1. L21 InAu$_{2}$Pr: DFT (PBEsol) lattice parameter along the a axis 7.001 Å, volumetric mass density 12.57 g/cm³, mean NN distance 3.032 Å, shortest interatomic distance 3.032 Å [observed: a = 7.055 Å]
2. Nb-Ni compound Nb$_{8}$Ni (I4/mmm): DFT (r2SCAN) lattice parameter along the a axis 9.636 Å, lattice constant c 3.337 Å, volumetric mass density 8.595 g/cm³, mean NN distance 2.782 Å, shortest interatomic distance 2.773 Å
3. Pd-Al compound Pd$_{3}$Al (Pm-3m): DFT (r2SCAN) lattice parameter along the a axis 3.874 Å, volumetric mass density 9.888 g/cm³, mean NN distance 2.739 Å, mean nearest-neighbour (NN) distance of aluminum for a coordination number of 12 2.739 Å
4. In4Ga4Se5Te3 (Pm): r²SCAN+D3(BJ) lattice parameter along the a axis 6.957 Å, length of lattice vector b 4.006 Å, lattice constant c 16.88 Å
5. Ga3Al5P2As6 (R3m), Mg substituting for Al (site 4 of 5), 1 in 15: DFT (r2SCAN) lattice parameter along the a axis 3.976 Å, lattice constant c 78.34 Å, mean dopant–neighbour distance over the 4 closest atoms 2.549 Å, volume change per atom 0.608 %
6. In$_{4}$NPAs$_{2}$ (Pmm2), Ge-on-P substitution, 1 in 4: DFT (r2SCAN) lattice parameter along the a axis 4.063 Å, length of lattice vector b 8.260 Å, lattice constant c 5.769 Å, mean dopant–neighbour distance over the 4 closest atoms 2.618 Å, volume change per atom 0.681 %
7. CdGa4Sb4Se (Cm), As substituting for Se, 1 in 4: DFT (r2SCAN) lattice parameter along the a axis 7.525 Å, length of lattice vector b 4.317 Å, lattice constant c 17.90 Å, mean dopant–neighbour distance over the 4 closest atoms 2.530 Å, volume change per atom -0.240 %
8. MgAuF$_{5}$ (magnesium gold fluoride) (P-1): DFT (r2SCAN) lattice parameter along the a axis 3.808 Å, length of lattice vector b 4.983 Å, lattice constant c 5.401 Å
9. Mn$_{2}$Co$_{3}$Si (manganese cobalt silicide) (Cmmm), Ga-on-Si substitution, 1 in 6: DFT (r2SCAN) lattice parameter along the a axis 3.982 Å, length of lattice vector b 12.01 Å, lattice constant c 5.632 Å, mean dopant–neighbour distance over the 8 closest atoms 2.451 Å, volume change per atom 0.589 %
10. Ni$_{3}$CuO (nickel copper oxide) (Pm-3m), Cd-on-Cu substitution, 1 in 8: DFT (r2SCAN) lattice parameter along the a axis 3.750 Å, mean dopant–neighbour distance over the 12 closest atoms 2.703 Å, volume change per atom 1.275 %
11. Ag$_{3}$TeSe$_{3}$Br (R3m): DFT (r2SCAN) lattice parameter along the a axis 8.163 Å, lattice constant c 11.90 Å
12. Pt-Cu compound PtCu$_{3}$ (Pm-3m): DFT (r2SCAN) lattice parameter along the a axis 3.683 Å [observed: a = 3.68 Å (cP4)]
13. Mg$_{2}$GeSnN$_{4}$ (I-4): hybrid DFT (HSE06) lattice parameter along the a axis 6.704 Å, length of lattice vector b 9.064 Å, lattice constant c 4.740 Å, volumetric mass density 4.826 g/cm³, mean NN distance 1.948 Å, mean nearest-neighbour (NN) distance of tin for a coordination number of 4 2.056 Å
14. t-HfO$_{2}$, Cr-on-Hf substitution, 1 in 8: hybrid DFT (HSE06) lattice parameter along the a axis 3.579 Å, lattice constant c 5.061 Å, mean dopant–neighbour distance over the 4 closest atoms 1.825 Å, volume change per atom -2.258 %
15. Ca-Cu-Ga compound Ca$_{3}$Cu$_{4}$Ga$_{4}$ (I-43m): DFT (r2SCAN) lattice parameter along the a axis 7.473 Å, volumetric mass density 5.200 g/cm³, mean NN distance 2.532 Å, shortest interatomic distance 2.327 Å
16. Ba4CaF10 (I4/m): hybrid DFT (HSE06) lattice parameter along the a axis 9.578 Å, lattice constant c 6.074 Å